1. Ta4KBTe4 in Ima2: DFT (r2SCAN) mean atomic volume 27.1 Å³ per atom
2. GaGd in Cmcm: DFT (r2SCAN) mean atomic volume 24.4 Å³ per atom
3. KPb7Mo8O32 in P-4: DFT (r2SCAN) mean atomic volume 14.8 Å³ per atom
4. Ti2Sc2N4H in Fd-3m: DFT (r2SCAN) mean atomic volume 9.5 Å³ per atom
5. Al2Mg2S5 in P-3m1: hybrid DFT (HSE06) mean atomic volume 20.9 Å³ per atom
6. La8Ba in I4/mmm: r²SCAN+rVV10 mean atomic volume 37.6 Å³ per atom
7. Y3HO3ClF in P-3m1: r²SCAN+rVV10 mean atomic volume 15.2 Å³ per atom
8. Be4Mg2La3P3N12 in C2: hybrid DFT (HSE06) mean atomic volume 11.1 Å³ per atom
9. LiCaB9 in C2/m: DFT (r2SCAN) mean atomic volume 9.8 Å³ per atom
10. Cs2TeBrClF4 in P-1: DFT (r2SCAN) mean atomic volume 28.1 Å³ per atom
11. RhNi4La in Cmmm: DFT (r2SCAN) mean atomic volume 14.7 Å³ per atom
12. Ti2OsIr2Ge2 in R3m: DFT (r2SCAN) mean atomic volume 15.4 Å³ per atom
13. NbInN2 in P63/mmc: HSEsol mean atomic volume 11.1 Å³ per atom
14. Nb2B3 in Cmcm: DFT (r2SCAN) mean atomic volume 10.1 Å³ per atom
15. Ir4Cu4BiBa7O24 in P1: hybrid DFT (HSE06) mean atomic volume 13.3 Å³ per atom
16. Te20O41 in P1: DFT (r2SCAN) mean atomic volume 15.9 Å³ per atom
17. Bi3LaO6 in Ia-3: DFT (PBEsol) mean atomic volume 17.2 Å³ per atom
18. GaBiO3 in P4mm: r²SCAN+rVV10 mean atomic volume 12.6 Å³ per atom
19. ThSiO4 in I41/a: DFT (r2SCAN) mean atomic volume 12.1 Å³ per atom; vs experiment: ThSiO4 (I41/amd): volume = 13.39 Å³/atom (diffraction)
20. Al6Mg3Si2C8 in P21/c: DFT (r2SCAN) mean atomic volume 11.1 Å³ per atom
21. GaLi2C3 in P-3m1: r²SCAN+rVV10 mean atomic volume 11.3 Å³ per atom
22. Rh2Ge3Te3 in P1: r²SCAN+rVV10 mean atomic volume 22.5 Å³ per atom
23. WSnYLiO6 in P21: DFT (r2SCAN) mean atomic volume 13.0 Å³ per atom
24. MoOsC in Pnnm: DFT (r2SCAN) mean atomic volume 11.6 Å³ per atom